tetragonal strontium aluminum niobate (Sr$_2$AlNbO$_6$) (No. 123) by GGA-PBE (remark: doubtful: it includes the strain energy of another functional's geometry) → formation enthalpy -2.92 eV per atom
tetragonal ordered PbHf$_{0.5}$Ti$_{0.5}$O$_3$ (No. 123) by SevenNet-l3i5 (machine-learned potential) → formation enthalpy -2.41 eV per atom
HfMo2VO8 (P-4m2) by GGA-PBEsol (remark: doubtful) → formation enthalpy -2.43 eV per atom
trigonal CrMnSb$_2$ (No. 164) by SevenNet-l3i5 (machine-learned potential) → formation enthalpy 0.00 eV per atom
Mg4SSe2Te (P3m1) by GGA-PBEsol → formation enthalpy -1.14 eV per atom
monoclinic ordered AlP$_{0.25}$As$_{0.5}$Sb$_{0.25}$ (No. 8) by PET-MAD-S 1.6+D3(BJ) (machine-learned potential) → formation enthalpy -0.49 eV per atom
tetragonal tungstic oxide (WO$_3$) (No. 113) by DFT-LDA → formation enthalpy -2.53 eV per atom; vs measured: WO3 (P21/c): formation enthalpy -842.9 kJ/mol
hexagonal C$_2$SiTa (No. 186) by MS2 (remark: doubtful: it includes the strain energy of another functional's geometry) → formation enthalpy 0.18 eV per atom
hexagonal C$_2$SiZr (No. 186) by GGA-PBEsol → formation enthalpy 0.02 eV per atom
orthorhombic B$_6$N$_5$Sb (No. 38) by SevenNet-0 (machine-learned potential) (remark: doubtful: it includes the strain energy of another functional's geometry) → formation enthalpy -0.25 eV per atom
orthorhombic Hf$_2$NbO$_8$Zr (No. 25) by GGA-PBEsol → formation enthalpy -3.25 eV per atom
tetragonal Au$_2$CuSb$_2$ (No. 139) by r²SCAN+SOC (remark: doubtful: it includes the strain energy of another functional's geometry) → formation enthalpy 0.36 eV per atom
tetragonal AsPPbZn$_2$ (No. 99) by PET-OMat-S (machine-learned potential) → formation enthalpy -0.04 eV per atom
Mn3V2P4 (P63/mmc) by GGA-PBE → formation enthalpy -0.39 eV per atom
rhombohedral Cr$_3$Ga$_2$Mo$_3$ (No. 155) by r²SCAN → formation enthalpy 0.03 eV per atom
monoclinic ordered In$_{0.25}$Ga$_{0.5}$Al$_{0.25}$Sb (No. 8) by r²SCAN → formation enthalpy -0.21 eV per atom
rhombohedral Cu$_3$Pd$_3$Sn$_2$ (No. 166) by MACE-MPA-0 (machine-learned potential) → formation enthalpy -0.27 eV per atom
CuBiV2O7 (C2) by GGA-PBEsol → formation enthalpy -1.87 eV per atom
rhombohedral AsAuBiBr (No. 160) by PBE+D3(BJ) → formation enthalpy -0.20 eV per atom
orthorhombic Cu$_3$Mg (No. 65) by GGA-PBE → formation enthalpy 0.00 eV per atom
tetragonal HgO$_6$SW (No. 113) by r²SCAN+rVV10 (remark: doubtful: it includes the strain energy of another functional's geometry) → formation enthalpy -1.34 eV per atom
Sn2Si3CGe4 (Imm2) by vdW-DF → formation enthalpy 0.31 eV per atom
hexagonal CGe$_3$ (No. 187) by GGA-PBEsol → formation enthalpy 0.58 eV per atom
trigonal MoN$_2$Zr (No. 164) by GGA-PBE → formation enthalpy -0.84 eV per atom